{"formula": "Ta3WO", "sg": "P4/mmm", "xc": "DFT (r2SCAN)", "V/N [Å^3/atom]": 14.9}
{"formula": "CaPrSiBr", "sg": "R3m", "xc": "r2SCAN+rVV10", "V/N [Å^3/atom]": 29.4}
{"formula": "TeSeO4", "sg": "Pbam", "xc": "r2SCAN+rVV10", "V/N [Å^3/atom]": 14.8, "experiment": "TeSeO4 (P1): volume 15.14 Å³/atom (diffraction)"}
{"formula": "Be2SiO4", "sg": "I-4", "xc": "DFT (r2SCAN)", "V/N [Å^3/atom]": 8.5, "experiment": "Be2SiO4 (R-3): volume 8.75 Å³/atom (298 K, diffraction)"}
{"formula": "Er3Ni2Sb3O14", "sg": "C2", "xc": "r2SCAN+U", "V/N [Å^3/atom]": 11.9}
{"formula": "ZnBe31O32", "sg": "P3m1", "xc": "DFT (r2SCAN)", "V/N [Å^3/atom]": 7.0}
{"formula": "SbCl3", "sg": "R-3c", "xc": "DFT (r2SCAN)", "V/N [Å^3/atom]": 28.6}
{"formula": "Ag2CdGeS4", "sg": "Pmn21", "xc": "DFT (r2SCAN)", "V/N [Å^3/atom]": 23.0}
{"formula": "KTa2RuTe3", "sg": "Pm", "xc": "vdW-DF3-opt2", "V/N [Å^3/atom]": 26.6}
{"formula": "Al", "xc": "DFT (r2SCAN)", "V/N [Å^3/atom]": 15.9, "experiment": "volume 16.41 Å³/atom (diffraction)"}
{"formula": "MgAlIrS4", "sg": "Imma", "xc": "DFT (r2SCAN)", "V/N [Å^3/atom]": 18.3}
{"formula": "low-temperature monoclinic BaBiO3", "sg": "P2_1/c", "xc": "DFT (r2SCAN)", "V/N [Å^3/atom]": 16.6, "experiment": "volume 16.36 Å³/atom (diffraction)"}